[DFT (PBE)] PbBi (#123), (110) in-plane biaxial strain of -1%: electronic density of states near the Fermi level (within about 0.2 eV) = 0.527 states/eV per atom, average Fermi velocity = 10.90 10⁵ m/s, average in-plane stress (tensile positive) = -0.324 GPa
[r2SCAN meta-GGA] AuIn (#225): electronic density of states near the Fermi level (within about 0.2 eV) = 0.339 states/eV per atom, total energy with respect to the P4/mmm structure = -116.3 meV per atom
[DFT (PBEsol)] GaSn3 (#225), at a pressure of 6 GPa (remark: doubtful): electronic density of states near the Fermi level (within about 0.2 eV) = 0.584 states/eV per atom, average Fermi velocity = 11.15 10⁵ m/s
[r2SCAN meta-GGA] Ti3W3Ir2 (Pmm2), +2.4% biaxial strain in the (001) plane, other dimensions held: electronic density of states near the Fermi level (within about 0.2 eV) = 0.621 states/eV per atom, E_strain = 32.07 meV per atom, average in-plane stress (tensile positive) = 13.45 GPa
[LDA (VWN)] LiPd3 (#221), lattice parameters set to LiAu3 values: electronic density of states near the Fermi level (within about 0.2 eV) = 1.089 states/eV per atom, average Fermi velocity = 2.840 10⁵ m/s
[DFT (PBEsol)] NbW2Mo3 (C2/m), -1.6% biaxial strain in the (001) plane: electronic density of states near the Fermi level (within about 0.2 eV) = 0.469 states/eV per atom
[WC] TiSi2 (Immm): electronic density of states near the Fermi level (within about 0.2 eV) = 0.460 states/eV per atom, average Fermi velocity = 5.917 10⁵ m/s
[BLYP] V2NiGaN (#123): electronic density of states near the Fermi level (within about 0.2 eV) = 0.656 states/eV per atom
[DFT (PBEsol)] Nb3Ga2 (#127), lattice parameters set to Zr3Ga2 values: electronic density of states near the Fermi level (within about 0.2 eV) = 0.479 states/eV per atom
[DFT-LDA] CoBi2GeO6 (#146), (0001) in-plane biaxial strain of -0.75%: electronic density of states near the Fermi level (within about 0.2 eV) = 0.627 states/eV per atom, spin polarization near the Fermi level = -99.53 %, max. atomic spin moment m_s = 2.474 μ_B, E_strain = 1.423 meV per atom, average in-plane stress (tensile positive) = -2.355 GPa
[PBE+D3(BJ)] MgAg2Al (#225), lattice parameters set to MgAg2Cd values: electronic density of states near the Fermi level (within about 0.2 eV) = 0.226 states/eV per atom, average Fermi velocity = 13.04 10⁵ m/s
[PBE+D3(BJ)] Ga5Te3S2 (I4/mmm), at 1 GPa: electronic density of states near the Fermi level (within about 0.2 eV) = 0.344 states/eV per atom
[SCAN] MnFePtCo5 (#47), uniaxial [010] strain of +2%: electronic density of states near the Fermi level (within about 0.2 eV) = 0.567 states/eV per atom, spin polarization near the Fermi level = -47.57 %, max. atomic spin moment m_s = 3.647 μ_B
[DFT-LDA] PtNiSe2 (R3m), on the lattice of PtNiTe2: electronic density of states near the Fermi level (within about 0.2 eV) = 0.639 states/eV per atom, average Fermi velocity = 4.207 10⁵ m/s
[DFT (PBE)] Ru2NbVN4 (#8): electronic density of states near the Fermi level (within about 0.2 eV) = 0.524 states/eV per atom
[DFT (PBE)] RuNi3Si4 (#6), (001) in-plane biaxial strain of +1%, no out-of-plane cell relaxation: electronic density of states near the Fermi level (within about 0.2 eV) = 0.239 states/eV per atom, E_strain = 3.197 meV per atom, average in-plane stress (tensile positive) = 3.934 GPa
[DFT (PBEsol)] CsCl-type RuGa: electronic density of states near the Fermi level (within about 0.2 eV) = 0.893 states/eV per atom, average Fermi velocity = 4.823 10⁵ m/s
[vdW-DF-C09] NiAg2Cu4 (#107): electronic density of states near the Fermi level (within about 0.2 eV) = 0.339 states/eV per atom
[r2SCAN meta-GGA] Ag2CuSn (#156): electronic density of states near the Fermi level (within about 0.2 eV) = 0.340 states/eV per atom
[DFT-LDA] Zn2GaSi (#225), at a pressure of 12 GPa (remark: doubtful): electronic density of states near the Fermi level (within about 0.2 eV) = 0.404 states/eV per atom, average Fermi velocity = 11.46 10⁵ m/s
[DFT (PBEsol)] Hg2WO4 (#139): electronic density of states near the Fermi level (within about 0.2 eV) = 0.350 states/eV per atom
[DFT (PBE)] Mn2HgCd (#225): electronic density of states near the Fermi level (within about 0.2 eV) = 0.575 states/eV per atom, average Fermi velocity = 4.112 10⁵ m/s, max. atomic spin moment m_s = 3.766 μ_B
[r2SCAN meta-GGA] VWSSe3 (#156), (0001) in-plane biaxial strain of +3%: electronic density of states near the Fermi level (within about 0.2 eV) = 0.104 states/eV per atom, spin polarization near the Fermi level = -6.43 %, max. atomic spin moment m_s = 1.144 μ_B
[WC] FeB-type YNi (Pnma): electronic density of states near the Fermi level (within about 0.2 eV) = 0.754 states/eV per atom
[DFT (PBEsol)] Zr6AlSb (#187), at a pressure of 7.5 GPa: electronic density of states near the Fermi level (within about 0.2 eV) = 0.776 states/eV per atom
[LAK] Ca2BiNbO6 (#123) (remark: doubtful): electronic density of states near the Fermi level (within about 0.2 eV) = 0.132 states/eV per atom
[DFT (PBE)] hexagonal close-packed Rh: electronic density of states near the Fermi level (within about 0.2 eV) = 1.713 states/eV per atom, average Fermi velocity = 3.918 10⁵ m/s
[WC] corundum-type Mn2O3: electronic density of states near the Fermi level (within about 0.2 eV) = 0.596 states/eV per atom, max. atomic spin moment m_s = 3.375 μ_B; vs lab value: Mn2O3 (Pbca): ordered moment = 3.1 μB (for Mn, 2 K, neutron powder diffraction)
[DFT-LDA] LaNi2SnGe (I4mm): electronic density of states near the Fermi level (within about 0.2 eV) = 0.792 states/eV per atom
[DFT (PBE)] BO2N (#25), lattice parameters set to BC2N values: electronic density of states near the Fermi level (within about 0.2 eV) = 0.217 states/eV per atom, average Fermi velocity = 2.691 10⁵ m/s
[DFT (PBE)] RuMo (#187), lattice parameters set to RuIr values: electronic density of states near the Fermi level (within about 0.2 eV) = 0.874 states/eV per atom, average Fermi velocity = 5.319 10⁵ m/s
[optB88-vdW] TiSn2S3Se3 (Cm): electronic density of states near the Fermi level (within about 0.2 eV) = 0.210 states/eV per atom